C12H16N6NiO2S2 (P-1): calculated and measured properties

Volume. Calculations give 10.27 Å³/atom with r2SCAN+rVV10. Measurements give 11.05 Å³/atom (293 K, diffraction).